Co₂Al₅ (No. 166) by PBEsol+DMFT => calculated band gap 0.00 eV
alpha-Ti (P63/mmc), (10-11) surface, 6.6 Å film by HISS => calculated band gap 0.00 eV; vs lab value: bulk Ti (P63/mmc): band gap = 0 eV (a metal, no gap)